Simulation summary

When L10 CoPt [P4/mmm] is calculated with HSE06 hybrid DFT (remark: doubtful: the cell isn't fully relaxed), the magnetization M is 1.34 Bohr magnetons per atom. Measurements on CoPt (P4/mmm) find a net moment of 1.2 μB/atom.
When MnFePdGa [#216] is calculated with TM, the magnetization M is 1.03 Bohr magnetons per atom.
When C38-type MnAlGe (at 15 GPa) is calculated with GGA-PBEsol, the magnetization M is 0.57 Bohr magnetons per atom. Experiment gives MnAlGe (Cu2Sb type, P4/nmm) at ambient pressure a saturation moment per atom of 0.567 μB (spontaneous moment).
When VGeO4 [#82] (-1% uniaxial strain along [001]) is calculated with PBEsol+SOC, the magnetization M is 0.17 Bohr magnetons per atom.
We ran HSE06 hybrid DFT on L12 MnPt3 and found that its magnetization M is 1.27 Bohr magnetons per atom. When MnPt3 (Pm-3m) is measured, the net moment is 1.01 μB/atom (give or take 0.08, on a bulk sample).
When CoFeSb [#129] is calculated with r2SCAN-L, the magnetization M is 1.43 Bohr magnetons per atom.
We ran optB86b-vdW on Co2MnNiB2 [Fmm2] and found that its magnetization M is 0.84 Bohr magnetons per atom.
When ScRhFeCd [I-4m2] is calculated with GGA-PBEsol, the magnetization M is 0.43 Bohr magnetons per atom.